Simulation summary

β-tridymite SiO2 [P63/mmc], +0.8% biaxial strain in the (10-10) plane / r2SCAN / c lattice constant: 8.610 Å / theoretical density: 1.952 g/cm3 / mean nearest-neighbour distance: 1.606 Å / shortest center-to-vertex distance in the O coordination polyhedron: 1.604 Å / longest center-to-vertex distance in the O coordination polyhedron: 1.610 Å / out-of-plane strain normal to (10-10): -0.759 %; vs observed: unstrained SiO2 (high tridymite (hexagonal, Z = 4), P63/mmc): density 2.19 g/cm³ (above 420 C, crystallographic); unstrained SiO2 (high tridymite, P63/mmc): a = 5.03, c = 8.22 Å (above 200 C)
Ag2BiLi4Sb [P4/nmm], uniaxially strained by +0.5% along [100] / PBEsol / c lattice constant: 15.06 Å / theoretical density: 6.713 g/cm3 / mean nearest-neighbour distance: 2.859 Å / shortest center-to-vertex distance in the Bi coordination polyhedron: 2.903 Å / longest center-to-vertex distance in the Bi coordination polyhedron: 3.071 Å / average transverse strain: -0.171 %
ordered ReS0.75Te1.25 [P3m1] / rVV10 (remark: doubtful) / c lattice constant: 27.31 Å
ordered Ga0.6Al0.4N [I-4m2], uniaxially strained by +1% along [100] / PBE / c lattice constant: 22.28 Å / theoretical density: 4.863 g/cm3 / mean nearest-neighbour distance: 1.940 Å / shortest center-to-vertex distance in the Al coordination polyhedron: 1.912 Å / longest center-to-vertex distance in the Al coordination polyhedron: 1.925 Å / average transverse strain: -0.266 %
ordered Hg0.2Zn0.8S [R3m], uniaxially strained by +1% along [1-100] / PBEsol / c lattice constant: 47.56 Å / theoretical density: 5.054 g/cm3 / mean nearest-neighbour distance: 2.337 Å / shortest center-to-vertex distance in the Zn coordination polyhedron: 2.305 Å / longest center-to-vertex distance in the Zn coordination polyhedron: 2.352 Å / average transverse strain: -0.308 %
tetragonal barium titanate [P4mm], biaxially strained by -1.5% in the (100) plane / PBEsol / c lattice constant: 3.991 Å / theoretical density: 6.225 g/cm3 / mean nearest-neighbour distance: 2.085 Å / shortest center-to-vertex distance in the Ti coordination polyhedron: 1.857 Å / out-of-plane strain normal to (100): 1.035 %; vs observed: unstrained BaTiO3 (P4mm): density 5.9 g/cm³; unstrained BaTiO3 (tetragonal perovskite, P4mm): a = 3.99, c = 4.04 Å
AlCoNiPt [P4mm] / PBE (remark: doubtful) / c lattice constant: 6.450 Å
NbAs [I41md], -1.5% uniaxial strain along [100] / PBEsol / c lattice constant: 11.67 Å / theoretical density: 8.152 g/cm3 / mean nearest-neighbour distance: 2.600 Å / shortest center-to-vertex distance in the Nb coordination polyhedron: 2.597 Å / longest center-to-vertex distance in the Nb coordination polyhedron: 2.607 Å / average transverse strain: 0.599 %; vs observed: unstrained NbAs (I41md): a = 3.452, c = 11.68 Å (diffraction); unstrained NbAs (tetragonal, I41md): density 7.93 g/cm³
As2BGa [R3m], biaxially strained by -1% in the (10-10) plane / PBEsol / c lattice constant: 18.29 Å / theoretical density: 5.343 g/cm3 / mean nearest-neighbour distance: 2.164 Å / shortest center-to-vertex distance in the B coordination polyhedron: 2.051 Å / longest center-to-vertex distance in the B coordination polyhedron: 2.230 Å / out-of-plane strain normal to (10-10): 0.557 %
ordered PtGe0.5Si0.5 [P4/mmm] / PBE (remark: doubtful) / c lattice constant: 7.035 Å
O6SnSr2Ti [I4/m], biaxially strained by -0.5% in the (100) plane / PBEsol / c lattice constant: 7.989 Å / theoretical density: 5.842 g/cm3 / mean nearest-neighbour distance: 2.086 Å / shortest center-to-vertex distance in the Ti coordination polyhedron: 1.948 Å / longest center-to-vertex distance in the Ti coordination polyhedron: 1.954 Å / out-of-plane strain normal to (100): 0.375 %
ZrSi2N4 [R3m] / PBEsol (remark: doubtful) / c lattice constant: 15.34 Å / shortest center-to-vertex distance in the N coordination polyhedron: 1.701 Å